BEEF-vdW gives SrCaMg₄Zn₂Sn₂ (#38) an energy of formation of -0.30 eV per atom.
revTPSS gives BaMg2P2 (I4/mmm) a theoretical smallest direct gap of 1.269 eV.
optB88-vdW predicts that calcium lead chloride (CaPbCl₄) (#123) has a mean electron mass of 0.44 electron masses.
DFT (PBEsol) gives CsKPdC2 (P3m1) (on the lattice of RbKPdC2) a lowest optical phonon at the zone centre (negative if imaginary) of 39.54 cm⁻¹.
HISS gives NiAg2In (I4/mmm) (on the lattice of AuAg2In) (remark: doubtful) a lowest optical phonon at the zone centre (negative if imaginary) of -116.9 cm⁻¹.
DFT (PBEsol) gives TaNbCN (#164) an elastic constant C33 of 697.7 GPa, an elastic constant C44 of 206.7 GPa, a Poisson's ratio (Hill average) of 0.237, a longitudinal speed of sound in a polycrystal of 7.219 km/s, a transverse speed of sound in a polycrystal of 4.237 km/s and an elastic Debye temperature of 627.0 K.
HISS predicts that Na₄Au₂PBi (#38) has a volume of 24.6 Å³ per atom.
MACE-MPA-0 (machine-learned potential) gives Sr₂SiGeO₆ (#4) (remark: without LO-TO splitting) a top optical phonon of 984 cm⁻¹.
DFT (r2SCAN) gives the La-Fe-Sn compound La₂FeSn (#160) (remark: not the ground state) a volume of 27.1 Å³ per atom.
hybrid DFT (HSE06) predicts that In₃AlPAs₃ (#160) (+3% uniaxial strain along [1-100], other dimensions held) (remark: without LO-TO splitting) has a top optical phonon of 359 cm⁻¹.
HSE06+D3(BJ) predicts that CuC₂NH₂Br (#2) (+1.2% biaxial strain in the (010) plane) (remark: without LO-TO splitting) has a top optical phonon of 3224 cm⁻¹.
PET-OMAD-S (machine-learned potential) gives the Mg-Ni-Sc compound Mg₃NiSc₄ (#229) a volume of 20.2 Å³ per atom.
DFT (PBEsol) predicts that Na2YBiO4 (P2/m) (at 7.5 GPa) has a static permittivity of 25.2.
rVV10 predicts that W₂TiSe₄Te₂ (#156) (on the lattice of W2CrSe4Te2) has a density of states within about 0.2 eV of the Fermi level of 0.493 states/eV per atom.
DFT (PBEsol) predicts that hafnium titanium germanide (HfTiGe) (#139) has a lowest optical phonon at the zone centre (negative if imaginary) of 94.62 cm⁻¹.
r²SCAN+rVV10 predicts that Zr2InC (R-3m) has a density of states within about 0.2 eV of the Fermi level of 0.259 states/eV per atom and a mean Fermi velocity of 5.940 10⁵ m/s.
optB86b-vdW gives SnGeBi₂Se₅ (#160) an energy of formation of -0.36 eV per atom.
DFT (PBEsol) predicts that lanthanum scandium platinum silicide (LaScPtSi₂) (#119) has an elastic constant C33 of 188.4 GPa, an elastic constant C44 of 65.97 GPa, a Drude plasma energy (mean over directions) of 2.192 eV, a Drude plasma energy (in the basal plane) of 2.231 eV, a Drude plasma energy (along c) of 2.111 eV and a resistivity times mean free path, ρλ (mean over directions) of 39.87 10⁻¹⁶ Ω m².
SevenNet-0 (machine-learned potential) predicts that tungsten iron silicide (WFe₃Si₂) (#123) (remark: doubtful: it relaxed to a cell whose proportions differ from the given one's by over 8%) has a lowest optical phonon at the zone centre (negative if imaginary) of 98.85 cm⁻¹.
r²SCAN+D3(BJ) predicts that epsilon-indium monoselenide (+1.6% uniaxial strain along [0001]) (remark: without LO-TO splitting) has a top optical phonon of 229 cm⁻¹. Experiment gives unstrained InSe (P-6m2) a highest zone-centre phonon of 226 cm⁻¹ (Raman scattering).
DFT (r2SCAN) gives Mg₂SnSiN₄ (#121) (at 2 GPa) a volume of 11.9 Å³ per atom.
r²SCAN-L predicts that half-Heusler MgPdSb has an energy of formation of -0.59 eV per atom.
DFT (r2SCAN) gives Cu2ZnPbTe4 (I-42m) (on the lattice of Cu2ZnGeTe4) a density of states within about 0.2 eV of the Fermi level of 0.214 states/eV per atom.
DFT (r2SCAN) gives LiCdSeI (#160) a theoretical smallest direct gap of 1.840 eV.
hybrid DFT (HSE06) predicts that TiRu2Ge (Fm-3m) (remark: without LO-TO splitting) has a top optical phonon of 266 cm⁻¹.
optB88-vdW predicts that SrCa2As2 (P-3m1) (-2.4% biaxial strain in the (0001) plane) has an energy relative to the unstrained cell of 8.375 meV/atom and a mean in-plane stress, positive in tension of -1.900 GPa.
DFT (r2SCAN) gives IrAlF6 (R-3) a mean electron mass of 3.56 electron masses.
DFT (PBEsol) predicts that SnTi₂CGe₂ (#119) (on the lattice of SnSi2CGe2) (remark: without LO-TO splitting) has a top optical phonon of 688 cm⁻¹.
PBEsol+SOC predicts that Pd2FeAu (P4/mmm) has a density of states within about 0.2 eV of the Fermi level of 0.689 states/eV per atom, a largest spin moment on one atom of 3.001 μB and a largest orbital moment on one atom, in size of 0.066 μB.
hybrid DFT (HSE06) gives HfThSi₂O₈ (#119) (remark: doubtful: it includes the strain energy of another functional's geometry) an energy of mixing from ThSiO4 and HfSiO4 in the I41/amd structure of 70.58 meV/atom.
optB88-vdW predicts that the Sr-Rh-Zn-Al compound SrRhZnAl₂ (#107) has an energy of formation of -0.57 eV per atom.
hybrid DFT (HSE06) gives rubidium thallium indium chloride (RbTlIn₂Cl₄) (#10) (+3.6% biaxial strain in the (010) plane) a theoretical smallest direct gap of 2.907 eV.